Cr23C6-type Fe23B6 (Fm-3m): theory against experiment

Volume: calculated: r²SCAN 10.46 Å³/atom | expt.: 10.74 Å³/atom (diffraction)
Density: calculated: r²SCAN 7.39 g/cm³ | expt.: 7.38 g/cm³ (theoretical density)
Lattice constant a: calculated: GGA-PBEsol 10.45 Å | expt.: 10.67 Å (cubic); 10.761 Å (diffraction)